With DFT (r2SCAN), we obtain for zinc-blende MgSe (space group F-43m) a Tr(κL)/3 at 300 K of 26.76 W/m·K and an isotropic average of the lattice thermal conductivity tensor at 300 K in the absence of isotopic disorder of 29.81 W/m·K.

Calculations on GaN₅Sc₄ (space group Immm, orthorhombic) with hybrid DFT (HSE06) yield a computed Eg of 1.5 eV.

With hybrid DFT (HSE06), we obtain for lithium hexafluorophosphate (space group Fm3̄m, cubic) a formation enthalpy of -2.9 eV atom⁻¹. Experimentally, LiPF6 (R-3) has a formation enthalpy of -2296 kJ/mol (298.15 K).

With DFT-PBEsol, we obtain for CdZn2S3 (space group Cmc21) (remark: without LO-TO splitting) a highest phonon wavenumber at q = 0 (without LO–TO splitting) of 332 cm^-1.

With r2SCAN+D3(BJ)-ATM, we obtain for Y3CuSnS7 (space group P63) (+1% biaxial strain in the (0001) plane) a computed Eg of 1.9 eV.

Calculations on HfO₆ScTa (space group P4₂nm, tetragonal) (under uniaxial strain of +4.5% in the [100] direction, other dimensions fixed) with hybrid DFT (HSE06) yield a computed Eg of 4.9 eV.

With SCAN0, we obtain for NaSbSe₂ (space group R3̄m, rhombohedral) a computed Eg of 1.9 eV. Experimentally, NaSbSe2 (Fm-3m) has a band gap of 1.3 eV (298 K, approximate).

With PET-OMAD-S (machine-learned potential), we obtain for Hf3GeO8 (space group Pmmm) a V/N of 12 Å³/atom.

With AM05, we obtain for Co₂FePb (space group Fm3̄m, cubic) a lowest optical phonon frequency at Γ (imaginary shown as negative) of 148.1 cm^-1.

Calculations on Ag₂S₃Te (space group Cc, monoclinic) with DFT-PBEsol (remark: without LO-TO splitting) yield a highest phonon wavenumber at q = 0 (without LO–TO splitting) of 344 cm^-1.

Calculations on CCuNb₂S₂ (space group P3m1, trigonal) (biaxially strained by -0.5% in the (112̄0) plane) with PET-OMat-S (machine-learned potential) yield a lowest optical phonon frequency at Γ (imaginary shown as negative) of 84.35 cm^-1.

With DFT-PBEsol, we obtain for CoPd₂Sc₃ (space group P4/mmm, tetragonal) a formation enthalpy of -0.7 eV atom⁻¹.

Calculations on WMoIrCo (space group Pmmm) (+1.2% biaxial strain in the (001) plane) with DFT (r2SCAN) yield a V/N of 14 Å³/atom.

Calculations on C₆HfSi₅ (space group R3, rhombohedral) with DFT (r2SCAN) yield an εs of 13.

Calculations on Sn2Si3Ge5 (space group R3m) with hybrid DFT (HSE06) yield a me* of 0.14 m_e.

With WC, we obtain for In₄P₃Te (space group Pm3̄m, cubic) (remark: doubtful: it includes the strain energy of another functional's geometry) an excess enthalpy over a mechanical mixture of Fm3̄m InTe and Fm3̄m InP of 84.36 meV atom⁻¹.